DFT (LDA) predicts that B5P2As2Sb (No. 160) has a volume of 13.5 Å^3/atom. r2SCAN+rVV10 gives C6H6Cl6FeO9Ru2 (No. 2) (at a pressure of 0.5 GPa) a lattice constant a of 6.644 Å, a lattice constant b of 11.60 Å, a c-axis length of 12.30 Å, a density ρ of 2.565 g/cc, an average distance from each atom to its closest neighbor of 1.410 Å and a smallest first-neighbour distance of hydrogen of 0.974 Å. When C6H6Cl6FeO9Ru2 (P-1) is measured, a = 6.91, b = 11.773, c = 12.556 Å (single crystal, 120 K, single-crystal X-ray diffraction, on the paper's own axes). mBEEF predicts that K2CdTiO4 (No. 82) (applied [001]–[110] shear of +2.25%) has a theoretical minimum direct band gap of 4.135 eV. PBEsol+D3(BJ) predicts that Cd3PbSeTe3 (No. 156) (same cell size and shape as Cd3HgSeTe3) has a theoretical minimum direct band gap of 0.777 eV. DFT-PBEsol gives V3NbHf2N6 (No. 156) a volume of 9.8 Å^3/atom. MACE-MPA-0 (machine-learned potential) gives CdPdPtGe2 (No. 119) (remark: doubtful: it relaxed to a cell whose proportions differ from the given one's by over 8%) an enthalpy of formation of -0.24 eV atom⁻¹. PET-OMat-S (machine-learned potential) gives Ni2SnSb (P-6m2) an enthalpy of formation of -0.28 eV atom⁻¹. GFN1-xTB (tight binding) gives wurtzite InN (P63mc) (+1.5% biaxial strain in the (0001) plane) a volume of 17.7 Å^3/atom. When unstrained InN (P63mc) is measured, the volume is 15.39 Å³/atom (diffraction). DFT-HSE06 predicts that Co2Pd2Cu3 (No. 44) has a theoretical bandgap energy of 0.00 eV. mBEEF predicts that Al3B4N5As2 (No. 44) has a volume of 9.8 Å^3/atom. DFT-r2SCAN predicts that VCo3 (No. 194) has a volume of 10.5 Å^3/atom. Measurements on VCo3 (P6/mmm) find a volume of 11.21 Å³/atom (diffraction). MACE-MPA-0 (machine-learned potential) gives CaSi4O4 (No. 141) an enthalpy of formation of -1.31 eV atom⁻¹. DFT-r2SCAN gives SrPtGa6 (No. 123) a density of states N(E) averaged over approximately EF ± 0.2 eV of 0.271 states/eV per atom. TASK predicts that ordered PbGe2Se0.5Te2.5 (No. 12) has a theoretical minimum direct band gap of 0.392 eV. DFT-r2SCAN predicts that Nb3MoRu2 (No. 123) (ε_biax = +2% in the (001) plane) has a volume of 16.5 Å^3/atom. HSEsol gives ordered Hf0.5Ti0.5Se2 (No. 8) (remark: doubtful: the cells may differ in a second way, such as a distortion that only some of them made, so their differences needn't come from the stated change) a theoretical bandgap energy of 0.47 eV. HSE06+D3(BJ) gives Re3S4Te2 (No. 156) a theoretical bandgap energy of 0.00 eV. MACE-MPA-0 (machine-learned potential) gives Sc4BiS3 (No. 139) a frequency of the lowest Γ-point optical mode (negative values denote imaginary frequencies) of 41.92 1/cm. PET-OMat-S (machine-learned potential) predicts that CoPd5Si3 (No. 119) (remark: without LO-TO splitting) has a highest phonon wavenumber at q = 0 (without LO–TO splitting) of 361 1/cm. DFT-PBEsol predicts that ordered CsEuP0.5As0.5 (No. 99) has an enthalpy of formation of -0.80 eV atom⁻¹. PET-OMat-S (machine-learned potential) predicts that Au4Ag3CdIn (No. 2) (P-1 chemical order, 100% hetero-pairs) has a G_Hill of 18.68 GPa, a VRH Young's modulus of 52.81 GPa, a highest Γ-point phonon frequency of the simulation cell of 144.8 1/cm, an energy relative to the Cm ordering of -1.165 meV/atom, a Poisson's ratio νH in the Hill approximation of 0.413 and a polycrystalline longitudinal sound velocity of 3.086 km/s. DFT-r2SCAN gives CaGeAs2O8 (No. 12) a density ρ of 4.338 g/cc, an average distance from each atom to its closest neighbor of 1.760 Å, a lattice constant a of 7.888 Å, a lattice constant b of 5.381 Å, a c-axis length of 7.051 Å and a cell angle beta (conventional cell) of 92.42 °. SevenNet-0 (machine-learned potential) gives Pd9CoSn2 (No. 123) an elastic constant C44 of 54.89 GPa, a Poisson's ratio νH in the Hill approximation of 0.385, a polycrystalline longitudinal sound velocity of 4.458 km/s, a transverse elastic wave velocity in the polycrystal of 1.928 km/s and an elastic-constant Debye temperature TD of 257.6 K. BLYP predicts that YMn2B6 (No. 71) has a magnetization M of 0.19 μ_B/atom.